First-principles data

L21 InMnNi2 by r2SCAN meta-GGA => heat of formation -0.21 eV per atom [lab value: formation enthalpy = -98 kJ/mol, or -0.254 eV per atom (give or take 0.021, by direct reaction calorimetry)]